Simulation summary

* (111)-oriented germanium with a mixed monolayer (⅓ As, ⅔ CF$_{3}$) under an applied strain of +0.5%: PBEsol grafting reaction energy 0.478 eV per site
* YZn (B$_{2}$) phase at Zn richness 1: PBE Φ$_{avg}$ 3.53 eV, average surface stress f 0.866 N/m
* HfCd2B in P-3m1: r²SCAN net spin moment 0.00 μB/atom
* Mo(100)|CaO|MnO|MgO at +1% strain: VASP (PBE+U) work function (WF) 2.77 eV, E$_{ord}$ 31.3 meV, in-plane stress of the film -1.58 N/m, W$_{sep}$ 1.72 J/m2
* BaSi7N10 in Pc: r²SCAN net spin moment 0.00 μB/atom
* YAlO$_{3}$ in R$\bar{3}$c: r²SCAN ion-clamped dielectric constant (r²SCAN) 3.95; vs expt.: YAlO3 (orthorhombic distorted perovskite (Pbnm), Pnma): electronic permittivity = 3.7 (single crystal, along c, 300 K, spectroscopic ellipsometry)
* L12 YIn$_{3}$(111) surface: r2SCAN+rVV10 E$_{surf}$ 0.86 J/m2
* MgCuAl2 in Cmcm, (010) surface: RPBE ΔE$_{ads}$ of undissociated N$_{2}$ at the RPBE level -0.07 eV